rVV10 gives chlorine at the sulfur position (next to 2 Hf and 1 V) in monoclinic Hf2ZrVS8 in P2/m (site fraction 1/16) an electronic density of states near the Fermi level (within about 0.4 eV) of 0.258 states/eV per atom, a spin polarisation of the electronic states near the Fermi level of 89.38 %, a net spin magnetisation per cell of 3 μ_B and a maximum local spin moment of 1.497 μ_B.
LDA gives a neutral rhodium antisite on the copper site (next to 10 Cu and 2 Rh) in cubic RhCu7 in Fm-3m (32-atom host supercell) an electronic density of states near the Fermi level (within about 0.4 eV) of 0.499 states/eV per atom.
r2SCAN gives W substituting for Sc in YSc2InN in P2/m (1 in 12) an electronic density of states near the Fermi level (within about 0.4 eV) of 0.481 states/eV per atom.
LDA gives osmium at the iron position in rhombohedral Nb2V3Fe in R-3m (site fraction 1/4) an electronic density of states near the Fermi level (within about 0.4 eV) of 1.052 states/eV per atom.
MVS gives strontium at the lanthanum position in tetragonal CaLa2Pd3 in P4/mmm (site fraction 1/8) an electronic density of states near the Fermi level (within about 0.4 eV) of 0.571 states/eV per atom.
TM gives a neutral missing germanium atom in rhombohedral Sc2GeN in R-3m (28-atom host supercell) an electronic density of states near the Fermi level (within about 0.4 eV) of 0.388 states/eV per atom.
HSE06 gives triclinic MnWO4 in P-1 an electronic density of states near the Fermi level (within about 0.4 eV) of 0.017 states/eV per atom and a maximum local spin moment of 4.376 μ_B. As measured, MnWO4 (P2/c) has an ordered moment of 4.6 μB (for Mn, at a low temperature, by neutron powder diffraction, on a polycrystal).
LDA gives tetragonal Li2Cd2Ag in P4/m an electronic density of states near the Fermi level (within about 0.4 eV) of 0.311 states/eV per atom.
PBEsol predicts that antimony at the platinum position (11-fold site) in trigonal Pt2Si in P31m (site fraction 1/18) has an electronic density of states near the Fermi level (within about 0.4 eV) of 0.202 states/eV per atom.
LDA gives tetragonal SrPd3Ga in P4/nmm an electronic density of states near the Fermi level (within about 0.4 eV) of 0.366 states/eV per atom.
r2SCAN+rVV10 predicts that iron at the aluminum position in tetragonal Pt2CuAl in P4/mmm (site fraction 1/8) has an electronic density of states near the Fermi level (within about 0.4 eV) of 0.253 states/eV per atom, a spin polarisation of the electronic states near the Fermi level of -16.60 %, a net spin magnetisation per cell of 4.412 μ_B and a maximum local spin moment of 3.549 μ_B.
rev-vdW-DF2 gives selenium at the sulfur position in rhombohedral La2BiS in R-3m (25% Se-doped) an electronic density of states near the Fermi level (within about 0.4 eV) of 0.428 states/eV per atom.
r2SCAN gives hexagonal Zr2Ta3Ir in P63/mmc an electronic density of states near the Fermi level (within about 0.4 eV) of 0.656 states/eV per atom.
HSE06 gives S substituting for C in tetragonal YC2 in I4/mmm (10% S) an electronic density of states near the Fermi level (within about 0.4 eV) of 0.179 states/eV per atom.
rVV10 predicts that scandium at the hafnium position in trigonal HfSn3S7Te in P3m1 (site fraction 1/4) has an electronic density of states near the Fermi level (within about 0.4 eV) of 0.249 states/eV per atom.
r2SCAN+rVV10 predicts that copper at the nickel position (site 1 of 2) in rhombohedral Ni4ZnO8 in R-3m (site fraction 1/8) (remark: not the ground state; doubtful) has an electronic density of states near the Fermi level (within about 0.4 eV) of 0.387 states/eV per atom, a spin polarisation of the electronic states near the Fermi level of 33.61 %, a net spin magnetisation per cell of 0.868 μ_B and a maximum local spin moment of 1.641 μ_B.
rVV10 predicts that a neutral missing ruthenium atom (8-fold site) in tetragonal Nb2Ru3Al in P4/mmm (24-atom host supercell) has an electronic density of states near the Fermi level (within about 0.4 eV) of 0.592 states/eV per atom.
PBEsol gives Os substituting for Ru (site 2 of 2) in RuCu3O6 in R-3 (1 in 4) an electronic density of states near the Fermi level (within about 0.4 eV) of 0.638 states/eV per atom, a spin polarisation of the electronic states near the Fermi level of 2.76 %, a net spin magnetisation per cell of 1.635 μ_B and a maximum local spin moment of 0.653 μ_B.
GAM gives orthorhombic Zr3CoSi2 in Pnma an electronic density of states near the Fermi level (within about 0.4 eV) of 0.743 states/eV per atom.
PBEsol gives a neutral missing platinum atom (next to 4 Ga and 8 Pt) in tetragonal HfPt6Ga in P4/mmm (32-atom host supercell) an electronic density of states near the Fermi level (within about 0.4 eV) of 0.454 states/eV per atom.
PBEsol gives tetragonal La8Sb5Te in I-4 an electronic density of states near the Fermi level (within about 0.4 eV) of 0.913 states/eV per atom.
PBEsol gives monoclinic NiAg5Cu6Sn4 in Pm an electronic density of states near the Fermi level (within about 0.4 eV) of 0.314 states/eV per atom.
PBEsol predicts that Zr substituting for U in U2Co2In in P4/mbm (1 in 12) has an electronic density of states near the Fermi level (within about 0.4 eV) of 1.740 states/eV per atom.
r2SCAN predicts that monoclinic La4RhIn in C2/c has an electronic density of states near the Fermi level (within about 0.4 eV) of 0.947 states/eV per atom.
r2SCAN+rVV10 gives monoclinic NbNiTe5 in P21/m an electronic density of states near the Fermi level (within about 0.4 eV) of 0.324 states/eV per atom.
rev-vdW-DF2 predicts that chlorine at the boron position in monoclinic WB in C2/c (site fraction 1/14) has an electronic density of states near the Fermi level (within about 0.4 eV) of 0.383 states/eV per atom.
LDA predicts that a neutral S vacancy (site 5 of 8) in Ta2WVS8 in P3m1 (36-atom cell) has an electronic density of states near the Fermi level (within about 0.4 eV) of 0.520 states/eV per atom, a spin polarisation of the electronic states near the Fermi level of 6.04 %, a net spin magnetisation per cell of 1.144 μ_B and a maximum local spin moment of 0.390 μ_B.
rev-vdW-DF2 gives a neutral N interstitial in Ba4SrIn6 in P-6m2 (33-atom cell) an electronic density of states near the Fermi level (within about 0.4 eV) of 0.648 states/eV per atom.
r2SCAN+SOC gives a neutral missing barium atom in tetragonal Ba2PdAg3Sb4 in P-4m2 (30-atom host supercell) an electronic density of states near the Fermi level (within about 0.4 eV) of 0.442 states/eV per atom.
LDA+SOC predicts that iodine at the sulfur position (site 2 of 3) in a sheet of MoVS3Se (16.7% I-doped) has an electronic density of states near the Fermi level (within about 0.4 eV) of 0.400 states/eV per atom.
r2SCAN+rVV10 gives a neutral missing sulfur atom (site 4 of 4) in hexagonal WMo2VS8 in P-6m2 (36-atom host supercell) an electronic density of states near the Fermi level (within about 0.4 eV) of 0.137 states/eV per atom, a spin polarisation of the electronic states near the Fermi level of -8.48 %, a net spin magnetisation per cell of 1.155 μ_B and a maximum local spin moment of 0.333 μ_B.
HSE06 gives rhodium at the cobalt position (8-fold site) in orthorhombic Co3Ga2Ge2 in Immm (16.7% Rh-doped) an electronic density of states near the Fermi level (within about 0.4 eV) of 0.264 states/eV per atom, a spin polarisation of the electronic states near the Fermi level of -14.07 %, a net spin magnetisation per cell of 4.344 μ_B and a maximum local spin moment of 1.182 μ_B.